Calculated properties

With r2SCAN, we obtain for MgPd5 in C2/m, monoclinic an energy of formation of -0.33 eV per atom.
With r2SCAN, we obtain for MgTaF6 in C2/m, monoclinic a nearest neighbours (Mg–F) of 1.98 Å and a nearest neighbours (Ta–F) of 1.98 Å.
Calculations on Rb2LiAmBr6 in Fm-3m, cubic with r²SCAN+rVV10 yield an energy above hull of 44 meV/atom, a cohesive energy of 3.37 eV/atom, a density of 4.52 g/cm³ and a formation energy with spin-orbit coupling of -1.899 eV/atom.
With r²SCAN+rVV10, we obtain for GaGeSe3 in P-31m an energy above hull of 69 meV/atom, a cohesive energy of 3.46 eV/atom and a density of 5.30 g/cm³.
With r2SCAN, we obtain for LaPt4P6 in C2/c, monoclinic a states at Fermi level with spin-orbit coupling of 0.31 per eV per atom and a cohesive energy with spin-orbit coupling of 5.01 eV/atom.
Calculations on Au2HfIn in P4/mmm, tetragonal with r2SCAN yield a volume of 19.6 Å³ per atom. Measurements on Au2HfIn (Fm-3m) find a volume of 17.28 Å³/atom (diffraction).
With r2SCAN, we obtain for HfMn2Al5 in I4/mmm, tetragonal a mean interband ε2 from 800 to 2500 nm of 34.
With r2SCAN, we obtain for the 121Sb Mössbauer spectrum of EuSbBS4 in Pnma an isomer shift against InSb (Sb) of -4.37 mm/s, a quadrupole coupling (Sb) of 12.57 mm/s, a field gradient Vzz (Sb) of -28.7 ×10²¹ V/m² and a field gradient's asymmetry (Sb) of 0.43.
Calculations on ErWB4 in Pbam, orthorhombic with r2SCAN yield an electron mass (along c) of 0.39 m_e, an electron mass (along a) of 0.49 m_e and an electron mass (along b) of 0.77 m_e.
Calculations on Ho3ONSe2 in C2/m, monoclinic with r2SCAN yield a volume of 20.3 Å³ per atom.
With r2SCAN, we obtain for BaSrCa2In4 in R-3m a mean interband ε2 from 800 to 2500 nm of 22.
With r2SCAN, we obtain for Sc3Hf2Co2 in C2/m, monoclinic a resistivity times mean free path along worst axis of 39.9 ×10⁻¹⁶ Ω m².
With HSE06, we obtain for K2NaFeO3 in Cmme, orthorhombic a sizes of the largest moments within atomic spheres (Fe) of 3.70 μB and a sizes of the largest moments within atomic spheres (O) of 0.20 μB.
With HSE06, we obtain for MgNiRuSi in F-43m, cubic a calculated band gap of 0.00 eV.
Calculations on Ca3Ni2Si4O14 in C2/c, monoclinic with r²SCAN+U yield a gap slope with pressure of 36.7 meV/GPa, a calculated gap slope with log volume of -3.86 eV, a calculated least direct gap slope with log volume of -4.16 eV, a log moment slope with log volume of 0.56 and a hydrostatic bulk modulus of 105 GPa.
With r2SCAN, we obtain for TiRh4Zn2Ga in P4/mmm, tetragonal a bulk modulus of 211 GPa.